{"compound": "triclinic Al2Ga3InP2As4", "space_group": "P1", "system": "P1 ordered phase, 43% dissimilar pairs", "method": "GGA-PBEsol", "volume [Å³ per atom]": 22.7}
{"compound": "monoclinic Ni5PtCo3Fe3", "space_group": "Pm", "system": "uniaxial strain ε = +1.2% along [001]", "method": "GGA-PBEsol", "volume [Å³ per atom]": 11.1}
{"compound": "cubic carbon dioxide (CO2)", "space_group": "Fd-3m", "method": "PET-OMAD-S (machine-learned potential)", "volume [Å³ per atom]": 10.4, "experiment": "CO2 (Pa-3): volume 14.82 Å³/atom (150 K, diffraction)"}
{"compound": "orthorhombic Ti2La3N3O4", "space_group": "Immm", "method": "GGA-PBE", "volume [Å³ per atom]": 13.5}
{"compound": "V2TaTiC4", "space_group": "P2/c", "system": "+0.75% biaxial strain in the (100) plane", "method": "PET-OMAD-S (machine-learned potential)", "volume [Å³ per atom]": 9.7}
{"compound": "zinc-blende InP", "space_group": "F-43m", "method": "GFN1-xTB (tight binding)", "volume [Å³ per atom]": 26.7, "experiment": "volume 25.03 Å³/atom (diffraction)"}
{"compound": "Pb4SSe2Te", "space_group": "R3m", "system": "-0.5% biaxial strain in the (0001) plane", "method": "PET-OMat-S (machine-learned potential)", "volume [Å³ per atom]": 30.4}
{"compound": "monoclinic VTaO5", "space_group": "P2/m", "system": "external pressure of 10 GPa", "method": "MACE-MPA-0 (machine-learned potential)", "volume [Å³ per atom]": 12.1, "experiment": "VTaO5 (Pnma) at ambient pressure: volume 16.19 Å³/atom (diffraction)"}
{"compound": "ZnCdTe2", "space_group": "P-4m2", "method": "r²SCAN", "volume [Å³ per atom]": 31.8}
{"compound": "tetragonal potassium trifluorocobaltate(II) (KCoF3)", "space_group": "P4/mmm", "system": "uniaxial strain ε = -2% along [100]", "method": "SevenNet-l3i5 (machine-learned potential)", "volume [Å³ per atom]": 13.6, "experiment": "unstrained KCoF3 (Pm-3m): volume 13.49 Å³/atom (diffraction)"}
{"compound": "cubic AlGa3N4", "space_group": "P-43m", "system": "uniaxial strain ε = +1% along [111]", "method": "PET-OMAD-S (machine-learned potential)", "volume [Å³ per atom]": 11.2}
{"compound": "rhombohedral lithium indate (LiInO2)", "space_group": "R-3m", "method": "GGA-PBEsol", "volume [Å³ per atom]": 10.9}
{"compound": "trigonal Ge3C", "space_group": "P3m1", "method": "PET-OMAD-S (machine-learned potential)", "volume [Å³ per atom]": 18.3}
{"compound": "orthorhombic sodium borofluoride", "method": "LDA", "volume [Å³ per atom]": 10.6, "experiment": "volume 12.11 Å³/atom (diffraction)"}
{"compound": "monoclinic Ta2YLuO8", "space_group": "P2", "method": "GGA-PBE", "volume [Å³ per atom]": 12.5}
{"compound": "Sc4AlN5", "space_group": "C2/m", "system": "+1% biaxial strain in the (010) plane", "method": "PET-OMat-S (machine-learned potential)", "volume [Å³ per atom]": 11.1}